Simulation summary

Within mBJ, C4H7I2NS2 (space group Cc, no. 9) is found to have a computed min. direct gap of 2.735 eV.
K2SnI6 (space group P4/mnc) was studied in HSE03, where its computed min. direct gap equals 1.244 eV.
Within DFT (PBEsol), BaCuMnTe3 (space group P21/m, no. 11) is found to have a formation energy from the elements of -0.61 eV per atom.
Within SCAN, Ag2O (space group R-3m) is found to have a N(E) within ~0.2 eV of E_F of 0.673 states/eV per atom.
Within PET-OMat-S (machine-learned potential), Hg2Ge2SeS (space group Fmm2, no. 42) (remark: doubtful: it relaxed to a cell whose proportions differ from the given one's by over 8%) is found to have a formation energy from the elements of -0.15 eV per atom.
pyrite-type zinc peroxide (+1% uniaxial strain along [110]) was studied in DD-PBE0, where its computed E_gap equals 4.96 eV. Experimentally, ZnO2 (Pa-3) has a band gap of 4.5 eV (nanostructure, optical measurement).
TaPt6Ga (space group P4/mmm, no. 123) was studied in r2SCAN meta-GGA, where its bulk modulus B_0 equals 254 GPa.
RbKNaSb (space group P63mc) was studied in DFT-LDA, where its volume equals 36.1 A^3/atom.
scheelite-type BaWO4 (space group I41/a) (-1.2% uniaxial strain along [001]) was studied in r2SCAN meta-GGA, where its strain energy E_s equals 0.573 meV per atom and its longitudinal stress in uniaxial tension (+) or compression (−) equals -0.726 GPa.
Within BEEF-vdW, C2I4O2Pt2 (space group C2/c) (-1.5% biaxial strain in the (001) plane) is found to have a computed min. direct gap of 1.641 eV.
Within DFT (PBEsol), Cs2HgSe2 (space group C2/m, no. 12) is found to have a harmonic mean of the directional hole effective masses of 0.776 mₑ.
2H delafossite cuprous aluminate (+0.5% biaxial strain in the (10-10) plane) was studied in rigid-ion Morse (force field), where its volume equals 9.9 A^3/atom. Experiment gives unstrained CuAlO2 (P63/mmc) a volume of 9.99 Å³/atom (diffraction).
Within r²SCAN+D3(BJ)-ATM+SOC, Si3C2Sn (space group P3m1, no. 156) is found to have a N(E) within ~0.4 eV of E_F of 0.108 states/eV per atom.
Pb2MnO3 (space group P-3m1, no. 164) was studied in DFT (PBEsol), where its formation energy from the elements equals -1.04 eV per atom.
CaBe2Ge2-type YIr2Si2 (-1.2% uniaxial strain along [001]) was studied in vdW-DF-C09, where its N(E) within ~0.2 eV of E_F equals 0.490 states/eV per atom.
Within optB88-vdW, La4Zn3 (space group R-3, no. 148) is found to have a N(E) within ~0.4 eV of E_F of 1.149 states/eV per atom.
Within PET-OMAD-S (machine-learned potential), SrAuO2 (space group C2/m, no. 12) is found to have a volume of 15.4 A^3/atom.
Nb4Mn3Fe (space group Pmmm) (-1.6% biaxial strain in the (010) plane) was studied in DFT (PBEsol), where its computed E_gap equals 0.00 eV.
Pt7Co (space group Fm-3m) was studied in HSE06 hybrid DFT, where its computed E_gap equals 0.00 eV.
ZnMnSi (space group P4/nmm, no. 129) was studied in r2SCAN meta-GGA (remark: not the ground state), where its bulk modulus B_0 equals 118 GPa.
MnPd (space group P4/mmm) was studied in DFT-LDA (remark: not the ground state), where its net spin moment equals 2.10 μB per atom.
Within DFT (PBEsol), PtCoNi2Al4 (space group Amm2, no. 38) is found to have a formation energy from the elements of -0.73 eV per atom.
Ge4SnS4Te (space group R3m) was studied in MACE-MPA-0 (machine-learned potential) (remark: doubtful: it relaxed to a cell whose proportions differ from the given one's by over 8%), where its formation energy from the elements equals -0.21 eV per atom.
Ta2Si6C7Ge (space group R3m, no. 160) was studied in PET-OMAD-S (machine-learned potential) (remark: without LO-TO splitting), where its highest Γ-point phonon frequency equals 849 cm^-1.
C7Cl5N (space group Pc, no. 7) was studied in rVV10, where its formation energy from the elements equals 0.03 eV per atom.
Rh3Ni5 (space group I-4m2, no. 119) was studied in r2SCAN meta-GGA, where its N(E) within ~0.2 eV of E_F equals 1.066 states/eV per atom, its spin polarization near E_F equals -38.40 % and its maximum atom-resolved spin moment equals 1.008 μ_B.
MnFeNi2 (space group Pmmm, no. 47) (+1.5% uniaxial strain along [001]) was studied in DFT (PBEsol) (remark: not the ground state), where its net spin moment equals 1.24 μB per atom.
YAgSe2 (space group R-3m, no. 166) was studied in r2SCAN meta-GGA (remark: doubtful), where its harmonic mean of the directional hole effective masses equals 0.328 mₑ.
La4CoBi2 (space group P21/m, no. 11) was studied in SevenNet-l3i5 (machine-learned potential) (remark: doubtful: it relaxed to a cell whose proportions differ from the given one's by over 8%; without LO-TO splitting), where its highest Γ-point phonon frequency equals 226 cm^-1.
Within LDA+U, Cu2MoO4 (space group Fd-3m, no. 227) is found to have a harmonic mean of the directional hole effective masses of 2.512 mₑ.
carbon tetrabromide (CBr4) (space group C2/c, no. 15) was studied in HSE06+D3, where its volume equals 33.7 A^3/atom.
Mg2GeO4 (space group Cmc21) was studied in HSE06+BSE, where its n(589 nm) with excitonic effects equals 1.904. Experimentally, Mg2GeO4 (spinel, Fd-3m) has a refractive index of 1.768 (at 589 nm).